Computed values

Compound & Symmetry & Case & Theory & Remark & Result & lab value \\
\hline
Na₃NbO₄ & C2/m & - & hybrid DFT (HSE06) & - & net moment 0.0 μB per atom & - \\
CuMg₃NiO₅ & Cm & - & r²SCAN+U & - & energy of formation -2.2 eV per atom & - \\
Li₂BaO₂ & P-3m1 & - & r²SCAN+rVV10 & - & density 4.47 g/cm³; energy above competing phases 133 meV/atom; cohesive energy 4.44 eV/atom & - \\
Mn₄Co₃Al & Amm2 & - & DFT (r2SCAN) & - & density 7.22 g/cm³; cohesive energy 4.08 eV/atom; states at Fermi level 0.28 per eV per atom & - \\
Li₂Ca₃ & I4/mmm & - & DFT (r2SCAN) & - & net moment 0.0 μB per atom & - \\
PdPtF₆ & R-3 & temperature: 1200 & PET-OMat, by classical dynamics at 300 K & - & linear thermal expansion at 300 K in dynamics under a universal potential 25.5 10⁻⁶/K & - \\
CsMnBr₃ & P6₃/mmc & - & DFT-PBE & - & volume 35 Å³ per atom & volume 32.76 Å³/atom (diffraction) \\
NaGdSiS₄ & P2₁ & - & hybrid DFT (HSE06) & - & calculated least direct gap 3.90 eV; density 3.43 g/cm³ & - \\
NaCuTe & P4/nmm & (0 0 1)-oriented surface & DFT (r2SCAN) & - & ionization potential 2.9 eV & - \\
ScB₃C & Cmmm & - & DFT (r2SCAN) & - & energy of formation -0.1 eV per atom & - \\
NiAs-type TiS & - & - & DFT-PBE & - & net moment 0.0 μB per atom & - \\
SnGeS₂ & Pmc2₁ & - & GW (G0W0 from r²SCAN) & - & calculated band gap 1.6 eV & - \\
Gd₃WO₆Cl₃ & P6₃/m & - & DFT (r2SCAN) & - & calculated least direct gap 3.23 eV & optical gap 3.65 eV (powder, diffuse reflectance) \\
orthorhombic LuFeO₃ & - & gap: HSE06, wavelength: 589, thickness: 500 & r²SCAN+U with independent particles and HSE06's gap & - & electronic permittivity by independent particles 4.85 & - \\
YOCl & P4/nmm & - & HSE06+D3 & - & calculated least direct gap 6.38 eV; density 4.79 g/cm³; energy above competing phases -111 meV/atom & - \\
AuScO₂ & P6₃/mmc & - & DFT (r2SCAN) & - & shear modulus 44 GPa; Young's modulus 120 GPa & - \\
TlInSe₂ & P6₃/mmc & - & r²SCAN+rVV10 & - & calculated band gap 0.1 eV & TlInSe2 (I4/mcm): band gap 1.18 eV (300 K, optical absorption edge) \\
Cs2Te & Pnma & no spin & DFT-PBE & - & volume 55 Å³ per atom & - \\
Na3FeO2 & Fmmm & - & DFT (r2SCAN) & - & largest atomic moment 2.59 μB; magnetisation 0.00 T & - \\
NbMoO₄ & P2₁ & - & DFT (r2SCAN) & - & energy of formation -2.4 eV per atom & - \\
ullmannite-type BiIrSe & - & start: r²SCAN & G0W0 from r²SCAN & - & least direct gap by G0W0 from r2SCAN 1.55 eV; excess of the least direct gap over the band gap by G0W0 from r2SCAN 0.38 eV & - \\
CuPdO₂ & Pmmm & - & DFT (r2SCAN) & - & net moment 0.0 μB per atom & - \\
V₂TeI₂ & P6₃/mmc & - & DFT (r2SCAN) & - & density 5.40 g/cm³; energy above competing phases 6 meV/atom; cohesive energy 3.59 eV/atom & - \\
Rb₃La₂Ta₃O₁₂ & R-3m & - & DFT (r2SCAN) & - & energy of formation -3.0 eV per atom & - \\
Rb₂NaTmCl₆ & Fm-3m & - & r²SCAN0 & 4f moments left out & net moment 0.0 μB per atom & - \\
CuFe₂S₃Br & Cm & - & DFT (r2SCAN) & - & energy of formation -0.5 eV per atom & - \\
antiperovskite Ca₃BiN & - & - & DFT-PBE & - & density 4.81 g/cm³; cohesive energy 3.73 eV/atom & - \\
PHF₂ & P-1 & - & r²SCAN+D4 & - & volume 14 Å³ per atom & - \\
LiAgF₄ & I-4 & - & DFT (r2SCAN) & - & energy of formation -1.8 eV per atom & - \\
rhombohedral KIO₃ & - & - & G0W0 from r²SCAN (with r²SCAN's spin-orbit coupling added) & - & calculated least direct gap by G0W0 with spin-orbit coupling 4.44 eV; calculated excess of the least direct gap over the band gap by G0W0 with spin-orbit coupling 0.00 eV & - \\
FeSi-type RuSi & P2₁3 & - & r²SCAN+rVV10 & - & shear modulus 117 GPa; Young's modulus 300 GPa & - \\
LaNi₂Ga₂ & I4/mmm & - & the RPA on formation and cohesion (on PBEsol's orbitals) & - & formation energy by the RPA -0.54 eV per atom & - \\